DFT results

At the LDA level, a (001) slab of thenardite (sodium sulfate) in Fddd (12.5 Å slab) shows an ionization energy of 7.14 eV.

According to PBE, PtNiGe2(010) in P2_1/m (3.6 Å slab) has a mean distance to the nearest neighbour of 2.450 Å, a distance between the film's outermost nuclei of 2.757 Å and a shortest distance between two atoms of 2.421 Å.

According to r2SCAN, Be2Zn3S4Se in R3m has a lattice constant a of 3.704 Å and a lattice constant c of 45.71 Å.

At the PBE+D3(BJ) level, a 2D form of MnBiSbTe4 in R3m (2-layer stack) shows an ionization energy of 4.38 eV.

According to PBEsol, Ba3B6Ge2O16 in P-1 has a lattice constant a of 5.103 Å, a lattice constant b of 7.650 Å, a lattice constant c of 8.643 Å, a density of 4.543 g/cm³, a mean distance to the nearest neighbour of 1.601 Å and a mean distance from Ge to its 4 nearest neighbours of 1.756 Å.

At the r²SCAN+D4 level, a 2D form of BiAsSeTe2 in R3m (3-layer stack) (remark: doubtful) shows an ionization energy of 5.15 eV.

According to PBE, ordered Ta0.5Nb0.5C in P-6m2 (remark: doubtful) has a density of states within about 0.4 eV of the Fermi level of 0.397 states/eV per atom.

According to PBEsol, ordered Zr0.5Hf0.5O2(001) in P2/c (10.6 Å slab) has a mean distance to the nearest neighbour of 2.051 Å, a distance between the film's outermost nuclei of 8.916 Å and a shortest distance between two atoms of 2.042 Å.

According to PBE, a (0001) slab of La (lanthanum) (slab thickness of about 9 Å) has a density of states within about 0.2 eV of the Fermi level of 2.100 states/eV per atom.

At the PBE level, gamma-TaNO shows a volume of 13.7 Å³/atom. Measurements on it find a volume of 13.51 Å³/atom (diffraction).

At the MACE-MPA-0 (machine-learned potential) level, tetragonal tungsten disilicide(110) in I4/mmm (9.1 Å slab) shows a surface energy of 2.01 J/m2.

At the LAK level, ordered Sn0.5Si0.5O2 in P2_1 shows a calculated widest gap near the Fermi level of 3.125 eV and a calculated gap between filled and empty levels of 3.125 eV.

According to PBEsol, a Pb atom occupying an In lattice site (Pb_{In}) (site 2 of 3) in ordered In0.6Al0.4As in R3m (1 in every 12 substituted) has a calculated gap between filled and empty levels of 0.000 eV.

According to PBEsol, Ti2Cu12AlNi in Fmm2 has a volume of 12.0 Å³/atom.

At the PBE+U level, Ca2ZnCoSi4O12 in C2 shows a volume of 11.4 Å³/atom.

According to r²SCAN+rVV10, a 2D form of ordered SnS1.5Se0.5 in Pm (layer number N = 1) has a hole mass (harmonic mean over directions) of 0.467 m_e.

At the PBE0 level, ordered Ga0.8Al0.2Sb in R3m shows a calculated smallest direct gap of 1.482 eV. Measurements on Ga0.8Al0.2Sb (alloy, F-43m) find a band gap of 0.94 eV (300 K, cast ingot, p-type 8.6e17 to 2.8e18 cm-3, optical).

According to PBE, a N atom occupying an O lattice site (N_{O}) in rutile tungsten dioxide in P4_2/mnm (doped with 6.25% nitrogen) has a density of states within about 0.4 eV of the Fermi level of 0.321 states/eV per atom.

According to rSCAN, Sb substituting for Bi (site 2 of 2) in GeBi2Te4 in R3m (1 in 8) (remark: doubtful: it includes the strain energy of another functional's geometry) has a substitution energy of 0.32 eV.

At the LDA level, ordered AlP0.5As0.5 in R3m (remark: doubtful: it includes the strain energy of another functional's geometry) shows a formation energy of -0.53 eV/atom.

At the HSE06 level, Ga2AlSbAs2(11-20) in P3m1 (8.2 Å slab) shows a calculated band gap of 1.39 eV.

At the PBE level, a neutral Pb-site vacancy (V_{Pb}) in galena (lead sulfide) (supercell size: 32 atoms, chemical potential limit: S-rich) shows a formation energy of 1.36 eV.

At the r2SCAN level, an O atom occupying a N lattice site (O_{N}) (site 2 of 3) in Ti3NbCN3 in R3m (doped with 16.7% oxygen) shows a density of states within about 0.4 eV of the Fermi level of 0.443 states/eV per atom.

At the rev-vdW-DF2 level, a sheet of PbBr2 in Pnma (2 layers) shows a mean distance to the nearest neighbour of 3.057 Å, a height between the outermost atoms of 9.935 Å and a mean spacing of the layers of 6.529 Å.

According to PBEsol, w-indium nitride(11-20) (3.5 Å slab) has an electron affinity of 4.45 eV. In the lab, InN (P63mc) shows an electron affinity of 5.8 eV.

According to PBEsol, a 2D form of HfSnS2Se2 has a lattice constant a of 3.666 Å, a lattice constant b of 6.505 Å and a height between the outermost atoms of 3.225 Å.

At the PBE+rVV10L level, In substituting for Zr (next to 3 S and 3 Se) in ZrSSe in P1 (1 in 12) shows a calculated widest gap near the Fermi level of 0.607 eV and a calculated gap between filled and empty levels of 0.000 eV. Measurements on undoped ZrSSe (alloy, P-3m1) find a band gap of 1.32 eV (optical absorption).

At the vdW-DF-cx level, a Cl atom occupying an O lattice site (Cl_{O}) in O3-sodium cobalt oxide in R-3m (doped with 12.5% chlorine) (remark: doubtful: the run may have ended in a false, metastable or unconverged electronic or spin state) shows a net spin moment of the cell of 10.95 μB and a largest spin moment on one atom of 2.692 μB.

According to HSE06@PBE, rutile germanium dioxide(110) in P4_2/mnm (15.7 Å slab) has a calculated smallest direct gap of 3.184 eV. Experiment gives bulk GeO2 (rutile, P42/mnm) a band gap of 4.68 eV (10 K, optical absorption).

According to PBEsol, B8As3PSb4 in I-4m2 has a mean electron effective mass of 0.31 m_e.

According to PBE, neutral Hf on the W site (Hf_{W}) (site 3 of 3) in HfW3Al2C2 in P3m1 (supercell size: 32 atoms) has a density of states within about 0.4 eV of the Fermi level of 0.428 states/eV per atom.

According to r2SCAN, Ga2AlP3(100) in I-4m2 (7.7 Å slab) has an ionization energy of 5.78 eV.